{"compound": "anti-Th3P4-type La4Sb3", "system": "-2.4% uniaxial strain along [111]", "method": "PW91", "density of states within about 0.4 eV of the Fermi level [states/eV per atom]": 0.883}
{"compound": "barium zinc oxysulfide", "space_group": "No. 63", "system": "-3% uniaxial strain along [100]", "method": "PBEsol+U", "energy relative to the unstrained cell [meV/atom]": 5.886, "uniaxial stress, positive in tension [GPa]": -3.325}
{"compound": "LaYAl2O6", "space_group": "No. 121", "system": "at 3 GPa", "method": "DFT (PBEsol)", "hole mass (harmonic mean over directions) [m_e]": 1.043}
{"compound": "Pb4CdSeTe4", "space_group": "No. 160", "method": "revTPSS", "volume [Å³ per atom]": 31.6}
{"compound": "wurtzite boron nitride", "method": "DFT (PBEsol)", "bulk modulus [GPa]": 385, "experimental value": "bulk modulus 390 GPa (wurtzite, angle-dispersive XRD)"}
{"compound": "HgZnCl4", "system": "free-standing 2D crystal, +3% uniaxial strain in its plane, at right angles to a shortest lattice vector, other dimensions held", "method": "revPBE", "electron affinity [eV]": 5.04}
{"compound": "Sc3AlN4", "space_group": "No. 65", "system": "-1.6% biaxial strain in the (001) plane", "method": "DFT (PBEsol)", "energy relative to the unstrained cell [meV/atom]": 9.004, "mean in-plane stress, positive in tension [GPa]": -8.405}
{"compound": "BaAu4Bi2", "space_group": "No. 166", "system": "+1% biaxial strain in the (0001) plane", "method": "DFT (PBE)", "volume [Å³ per atom]": 28.3}
{"compound": "TiSnS4", "space_group": "P-3m1", "system": "+2.4% biaxial strain in the (0001) plane", "method": "DFT (LDA)", "remark": "without LO-TO splitting", "highest zone-center phonon frequency [cm⁻¹]": 359}
{"compound": "In2AlN3", "space_group": "Cmc21", "system": "at 5 GPa", "method": "HSE06@PBE", "computed smallest direct gap [eV]": 1.597}
{"compound": "CaCu5-type YCo5", "system": "-1.5% biaxial strain in the (0001) plane", "method": "DFT (r2SCAN)", "density of states within about 0.2 eV of the Fermi level [states/eV per atom]": 1.158, "spin polarisation near the Fermi level [%]": -77.02, "largest spin moment on one atom [μB]": 1.776, "energy relative to the unstrained cell [meV/atom]": 3.729, "mean in-plane stress, positive in tension [GPa]": -3.300, "experimental value": "unstrained YCo5 (P6/mmm): ordered moment 1.77 μB (for Co, polarized neutron diffraction)"}
{"compound": "SnSiGe2", "space_group": "No. 156", "method": "MACE-MPA-0 (machine-learned potential)", "volume [Å³ per atom]": 25.2}